Calculated properties

TaNbO5 (space group Pm) | HSE06@PBE | calculated band gap E_g 3.6 eV
Be2C (space group Fm-3m) | r2SCAN | calculated band gap E_g 1.5 eV
ReCu2Cl6 (space group R-3) | r2SCAN+rVV10 (remark: not the ground state) | calculated band gap E_g 0.8 eV
rock-salt TiC (space group Fm-3m), +2% biaxial strain in the (111) plane | PBE | calculated band gap E_g 0.0 eV
SnCdS2 (space group P-6m2), cell parameters taken from SnHgS2 | LDA | calculated band gap E_g 0.0 eV
HgBr2 (space group P4_2/nmc) | GW (G0W0@PBE) | calculated band gap E_g 2.4 eV; vs observed: HgBr2 (Cmc21): band gap = 3.3 eV
ordered Cd0.5Mg0.5S (space group P3m1) | PBE0@PBE | calculated band gap E_g 3.6 eV
BaCaHfZrO6 (space group I-4), biaxially strained by -1% in the (100) plane | PBEsol | calculated band gap E_g 3.9 eV
hawleyite (CdS) | PBE0 | calculated band gap E_g 2.6 eV; vs observed: band gap = 2.42 eV (sphalerite, 298 K)
Ga2AlAs3 (space group I-4m2), uniaxial [110] strain of +1% | PBE | calculated band gap E_g 0.6 eV
SnO, ultrathin sheet, biaxially strained in plane by -1% | HSE06 | calculated band gap E_g 3.2 eV
ScAgC2 (space group P4/nmm), at 4 GPa | PBE | calculated band gap E_g 0.0 eV
MoTa2VO8 (space group Cm), biaxially strained by +1% in the (001) plane | revPBE | calculated band gap E_g 0.0 eV
NbMoO4, sheet, +1.2% biaxial strain in its plane | PBEsol | calculated band gap E_g 0.0 eV
In2GaAlS6 (space group Cm) | PBEsol | calculated band gap E_g 1.3 eV
hexagonal ZnS, uniaxial [11-20] strain of -2.4% | HSE06@PBE | calculated band gap E_g 3.4 eV; vs observed: unstrained ZnS (2H, P63mc): band gap = 3.91 eV (2 K, gap at Gamma)